Calculated properties

Ga3PO7 in R3m; r2SCAN; volume 11.0 Å³ per atom [measured: volume 11.06 Å³/atom (293 K, diffraction)]
RuSn2 in I4/mcm, +2% biaxial strain in the (110) plane; optB88-vdW; volume 21.5 Å³ per atom [measured: unstrained RuSn2 (I4/mcm): volume 19.37 Å³/atom (diffraction)]
HfCuGa2 in P4/mmm; r²SCAN+D3(BJ)-ATM; volume 15.4 Å³ per atom
Ga2B2AsPSb2 in C2; r2SCAN; volume 19.6 Å³ per atom
AgHg2GaS4 in I-42m, biaxial ε∥ = +1%, (001) plane; r²SCAN+SOC; volume 23.7 Å³ per atom
Sc2PbSnO6 in R3; LDA; volume 12.7 Å³ per atom
ScAgGa in Imm2; PET-OMat-S (machine-learned potential); volume 18.9 Å³ per atom
Ta2Nb3VN6 in P-6m2; optPBE-vdW; volume 10.5 Å³ per atom
CdN6 in C2, external pressure of 10 GPa; rev-vdW-DF2; volume 11.2 Å³ per atom
rhombohedral perovskite LaAlO3, +2% [11-20] uniaxial strain; r2SCAN; volume 11.0 Å³ per atom [measured: unstrained LaAlO3 (R-3c): volume 11.05 Å³/atom (diffraction)]
wurtzite InP in P63mc; PBEsol; volume 25.4 Å³ per atom [measured: InP (F-43m): volume 25.41 Å³/atom (diffraction)]
SnMoS4 in Cm, biaxial ε∥ = +3%, (100) plane; r²SCAN+rVV10 (remark: doubtful: this method may have relaxed the cell to another structure than the given one); volume 21.9 Å³ per atom
CsPbCO3F in P-6m2, biaxial ε∥ = +0.5%, (0001) plane; HSE06; volume 18.5 Å³ per atom [measured: unstrained CsPbCO3F (P-6m2): volume 18.35 Å³/atom (293 K, diffraction)]
TaCo2Al in Fm-3m; mBEEF; volume 12.7 Å³ per atom
Cd2I3Cl3 in C2, biaxial ε∥ = +3%, (001) plane; PET-OMAD-S (machine-learned potential) (remark: doubtful: it relaxed to a cell whose proportions differ from the given one's by over 8%); volume 41.7 Å³ per atom
Li3Ag3Sb2O8 in R3; MACE-MPA-0 (machine-learned potential); volume 14.0 Å³ per atom